How well do first-principles methods describe Sr7Pt3 (Pnma)?

### Volume
| source | value | notes |
|---|---|---|
| r2SCAN | 34.88 Å³/atom | calculated |
| experiment | 34.24 Å³/atom | diffraction |